Simulation summary

rock-salt lead(II) telluride (Fm-3m, No. 225) was studied in rev-vdW-DF2 (remark: without LO-TO splitting), where its highest phonon wavenumber at q = 0 (without LO–TO splitting) equals 39 cm⁻¹. Experiment gives it a highest zone-centre phonon of 31.7 cm⁻¹ (a transverse optical mode, at 300 K).
Na6PBi (P-6m2, No. 187) (+1.5% biaxial strain in the (0001) plane) was studied in DFT (PBEsol) (remark: without LO-TO splitting), where its highest phonon wavenumber at q = 0 (without LO–TO splitting) equals 216 cm⁻¹.